DFT results

| Formula | Symmetry | Case | Theory | Remark | Result | measured |
|---|---|---|---|---|---|---|
| tetragonal Ta2CO | P4/mmm, no. 123 | - | TM | doubtful: the cell and its end members may not have kept one structure | energy relative to the composition-weighted average of TaC and TaO in their Fm-3m forms -51.90 meV atom⁻¹ | - |
| monoclinic MgCd5S6 | C2/m, no. 12 | - | DFT-r2SCAN | - | average volume per atom 19.9 Å³ per atom | - |
| rhombohedral magnesium telluride | R3m, no. 160 | - | DFT (LDA) | - | average volume per atom 32.5 Å³ per atom | MgTe (P63mc): volume = 32.42 Å³/atom (diffraction) |
| CaRu2SiP | I4mm | on the lattice of SrRu2SiP | DFT-HSE06 | - | computed energy gap 0.00 eV | - |
| cubic Bi4PtPd3Gd4 | P-43m, no. 215 | - | DFT-PBEsol | - | average volume per atom 24.7 Å³ per atom | - |
| trigonal Zr2HfSe6 | P-31m, no. 162 | - | rVV10 | - | maximum phonon frequency at Γ (simulation cell) 226.3 cm⁻¹ | - |
| TaPd2Zn | Fmmm | - | DFT-PBEsol | doubtful: it relaxed to a cell whose proportions differ from the given one's by over 8% | average volume per atom 14.8 Å³ per atom | - |
| orthorhombic In6PAs5 | C222, no. 21 | - | DFT-PBEsol | - | bulk modulus K 57 GPa | - |
| MgGa2Se4 | I-4 | on the lattice of MgAl2Se4 | vdW-DF3-opt2 | - | computed smallest direct gap 1.741 eV | unstrained MgGa2Se4 (defect chalcopyrite-like, tetragonal, I-4): band gap = 2.96 eV (powder, 300 K, UV-Vis-NIR diffuse reflectance) |
| monoclinic SnCu2MgTe3Se | Cm, no. 8 | - | r²SCAN0 | - | computed energy gap 1.85 eV | - |
| orthorhombic AlScMgO4 | Imma, no. 74 | - | PET-MAD-S 1.6 (machine-learned potential) | - | average volume per atom 10.7 Å³ per atom | - |
| cubic thallium monoiodide | Fm-3m, no. 225 | lattice parameters set to TlAt values | DFT-HSE06 | without LO-TO splitting | ω_max(Γ) 36 cm⁻¹ | unstrained TlI (CsCl type, Pm-3m): zone-centre TO phonon = 52 cm⁻¹ |
| tetragonal GaAlNi2 | P4/mmm, no. 123 | - | HSE12 | - | D(E) averaged from about 0.2 eV below to about 0.2 eV above EF 0.262 states/eV per atom; average vF 10.44 10⁵ m/s | - |
| Sr2PdAl3 | P-6m2 | - | vdW-DF3-opt1 | - | average volume per atom 25.6 Å³ per atom | - |
| orthorhombic GaAlO2Cl2 | Pmm2, no. 25 | - | vdW-DF3-opt1 | without LO-TO splitting | ω_max(Γ) 756 cm⁻¹ | - |
| Zr2CoNi | P21/m | - | DFT-PBEsol | - | D(E) averaged from about 0.2 eV below to about 0.2 eV above EF 0.840 states/eV per atom; arithmetic mean of the Voigt and Reuss shear moduli 36.82 GPa; polycrystalline Young's modulus (Hill) 102.3 GPa; ν_VRH 0.390; vL (polycrystal) 5.093 km s⁻¹; transverse elastic wave velocity in the polycrystal 2.166 km s⁻¹ | - |